DFT results

1. rocksalt niobium(III) nitride: GGA-PBE isotropic Poisson ratio (VRH) 0.310, longitudinal acoustic velocity (polycrystalline average) 7.706 km s⁻¹, polycrystalline transverse sound velocity 4.046 km s⁻¹, θ_D^el 609.4 K [experiment: Poisson's ratio = 0.26 (sound velocity), Debye temperature = 363 K (calorimetric, heat capacity); NbN (hexagonal epsilon-NbN, P63/mmc): longitudinal speed of sound = 8.77 km/s (ceramic, 300 K, ultrasonic interferometry), transverse speed of sound = 4.91 km/s (ceramic, 300 K, ultrasonic interferometry)]
2. α-Sn in Fd-3m: GGA-PBEsol isotropic Poisson ratio (VRH) 0.281, theoretical Vickers hardness (H_v, empirical model) 3.287 GPa, longitudinal acoustic velocity (polycrystalline average) 3.549 km s⁻¹, polycrystalline transverse sound velocity 1.960 km s⁻¹, θ_D^el 199.2 K [experiment: Debye temperature = 210 K (gray, calorimetric, low-temperature limit); Sn (I41/amd): longitudinal speed of sound = 3380 m/s (293 K), transverse speed of sound = 1.67 km/s (polycrystal, 295 K); Sn (body-centred tetragonal, I41/amd): Knoop hardness = 7 kgf/mm²; Sn (tetragonal, I41/amd): Poisson's ratio = 0.33 (298 K)]
3. cubic Pd3Ir in Pm-3m, cubic: r2SCAN meta-GGA isotropic Poisson ratio (VRH) 0.326, longitudinal acoustic velocity (polycrystalline average) 4.952 km s⁻¹, polycrystalline transverse sound velocity 2.517 km s⁻¹, θ_D^el 342.8 K
4. TiPdSi in F-43m: r2SCAN meta-GGA isotropic Poisson ratio (VRH) 0.322, longitudinal acoustic velocity (polycrystalline average) 6.323 km s⁻¹, polycrystalline transverse sound velocity 3.238 km s⁻¹, θ_D^el 423.1 K
5. cubic iron monoselenide in Fm-3m, cubic: GGA-PBE (remark: not the ground state) isotropic Poisson ratio (VRH) 0.247, longitudinal acoustic velocity (polycrystalline average) 4.252 km s⁻¹, polycrystalline transverse sound velocity 2.465 km s⁻¹, θ_D^el 316.0 K [experiment: FeSe (P4/nmm): Debye temperature = 200 K (roughly, from the speeds of sound, on a single crystal)]
6. HgF2 in Fm-3m: GGA-PBE isotropic Poisson ratio (VRH) 0.449
7. B20 PtAl in P213, cubic: r2SCAN meta-GGA isotropic Poisson ratio (VRH) 0.320, longitudinal acoustic velocity (polycrystalline average) 5.002 km s⁻¹, polycrystalline transverse sound velocity 2.572 km s⁻¹, θ_D^el 351.7 K
8. cubic Si3As4 in P-43m, cubic, at the lattice parameters of Ge3As4: r²SCAN+SOC isotropic Poisson ratio (VRH) 0.178, longitudinal acoustic velocity (polycrystalline average) 5.029 km s⁻¹, polycrystalline transverse sound velocity 3.147 km s⁻¹, θ_D^el 361.3 K
9. cubic SnSiO4 in F-43m, cubic: GGA-PBEsol isotropic Poisson ratio (VRH) 0.405, longitudinal acoustic velocity (polycrystalline average) 7.306 km s⁻¹, polycrystalline transverse sound velocity 2.921 km s⁻¹, θ_D^el 349.4 K
10. cubic Cs2TlGaF6 in Fm-3m, cubic: PBE+D3(BJ) isotropic Poisson ratio (VRH) 0.336, longitudinal acoustic velocity (polycrystalline average) 3.164 km s⁻¹, polycrystalline transverse sound velocity 1.573 km s⁻¹, θ_D^el 194.2 K
11. cubic Mg3Sn in Pm-3m, cubic: GGA-PBEsol isotropic Poisson ratio (VRH) 0.266, longitudinal acoustic velocity (polycrystalline average) 4.703 km s⁻¹, polycrystalline transverse sound velocity 2.655 km s⁻¹, θ_D^el 313.9 K
12. cubic SrZrO3 in Pm-3m: GGA-PBEsol isotropic Poisson ratio (VRH) 0.259, longitudinal acoustic velocity (polycrystalline average) 7.385 km s⁻¹, polycrystalline transverse sound velocity 4.211 km s⁻¹, θ_D^el 576.4 K [experiment: SrZrO3 (Pnma): Poisson's ratio = 0.25]
13. rocksalt scandium monoarsenide in Fm-3m, cubic: DFT-LDA isotropic Poisson ratio (VRH) 0.246, longitudinal acoustic velocity (polycrystalline average) 5.902 km s⁻¹, polycrystalline transverse sound velocity 3.424 km s⁻¹, θ_D^el 422.4 K
14. NbO in Pm-3m: GGA-PBEsol isotropic Poisson ratio (VRH) 0.246, longitudinal acoustic velocity (polycrystalline average) 8.069 km s⁻¹, polycrystalline transverse sound velocity 4.685 km s⁻¹, θ_D^el 671.0 K [experiment: Debye temperature = 657 K (ordered defect NaCl, calorimetric, extrapolated to 0 K)]
15. cubic perovskite CsCaF3 in Pm-3m: PBE+U isotropic Poisson ratio (VRH) 0.262, longitudinal acoustic velocity (polycrystalline average) 4.577 km s⁻¹, polycrystalline transverse sound velocity 2.600 km s⁻¹, θ_D^el 321.1 K
16. cubic rubidium magnesium trifluoride in Pm-3m, cubic, at the lattice parameters of KMgF3: r2SCAN meta-GGA isotropic Poisson ratio (VRH) 0.252, longitudinal acoustic velocity (polycrystalline average) 6.467 km s⁻¹, polycrystalline transverse sound velocity 3.721 km s⁻¹, θ_D^el 529.9 K
17. 3C-SiC in F-43m: GGA-PBE isotropic Poisson ratio (VRH) 0.152, theoretical Vickers hardness (H_v, empirical model) 29.09 GPa, longitudinal acoustic velocity (polycrystalline average) 12.15 km s⁻¹, polycrystalline transverse sound velocity 7.783 km s⁻¹, θ_D^el 1164 K [experiment: Poisson's ratio = 0.17 (β), Vickers hardness = 2540 kgf/mm², or 24.91 GPa (β, polycrystal, CVD, 1 kg load), longitudinal speed of sound = 11.2 km/s (cubic), Debye temperature = 1200 K (3C, 300 K); SiC (phase not stated): transverse speed of sound = 7.3 km/s]
18. cubic YAg3B in Pm-3m, cubic: GGA-PBEsol isotropic Poisson ratio (VRH) 0.365, longitudinal acoustic velocity (polycrystalline average) 4.417 km s⁻¹, polycrystalline transverse sound velocity 2.037 km s⁻¹, θ_D^el 264.3 K
19. cubic manganese monoselenide in Fm-3m, cubic: r2SCAN meta-GGA (remark: not the ground state) isotropic Poisson ratio (VRH) 0.267, longitudinal acoustic velocity (polycrystalline average) 4.761 km s⁻¹, polycrystalline transverse sound velocity 2.685 km s⁻¹, θ_D^el 325.1 K [experiment: Debye temperature = 360 K (cubic)]
20. galena (PbS) in Fm-3m: GGA-PBE isotropic Poisson ratio (VRH) 0.260, longitudinal acoustic velocity (polycrystalline average) 3.573 km s⁻¹, polycrystalline transverse sound velocity 2.034 km s⁻¹, θ_D^el 224.2 K [experiment: Poisson's ratio = 0.28 (300 K, ultrasonic pulse-echo), longitudinal speed of sound = 3.75 km/s (298 K), transverse speed of sound = 1910 m/s (NaCl type), Debye temperature = 227 K (200 K, calorimetric)]
21. diamond-cubic Ge in Fd-3m: r2SCAN meta-GGA isotropic Poisson ratio (VRH) 0.199, theoretical Vickers hardness (H_v, empirical model) 8.324 GPa, longitudinal acoustic velocity (polycrystalline average) 5.279 km s⁻¹, polycrystalline transverse sound velocity 3.236 km s⁻¹, θ_D^el 374.4 K [experiment: Poisson's ratio = 0.27 (298 K), Knoop hardness = 780 kgf/mm² (diamond, 300 K), longitudinal speed of sound = 5400 m/s, or 5.4 km/s (low frequency), transverse speed of sound = 3.207 km/s (cubic, 0 K), Debye temperature = 374 K (diamond, 300 K)]
22. cubic perovskite barium metatitanate: PW91 isotropic Poisson ratio (VRH) 0.234, longitudinal acoustic velocity (polycrystalline average) 7.212 km s⁻¹, polycrystalline transverse sound velocity 4.247 km s⁻¹, θ_D^el 595.6 K [experiment: BaTiO3 (P4mm): Poisson's ratio = 0.325 (298 K), longitudinal speed of sound = 5.65 km/s (density 5.5 g/cm3), transverse speed of sound = 3160 m/s, or 3.16 km/s (298 K, poled ceramic, constant D)]
23. zincblende SiSn: LAK isotropic Poisson ratio (VRH) 0.212, theoretical Vickers hardness (H_v, empirical model) 6.542 GPa, longitudinal acoustic velocity (polycrystalline average) 5.252 km s⁻¹, polycrystalline transverse sound velocity 3.176 km s⁻¹, θ_D^el 342.7 K
24. cubic Cs2WI6 in Fm-3m, cubic: GGA-PBE isotropic Poisson ratio (VRH) 0.284, longitudinal acoustic velocity (polycrystalline average) 1.681 km s⁻¹, polycrystalline transverse sound velocity 0.923 km s⁻¹, θ_D^el 85.62 K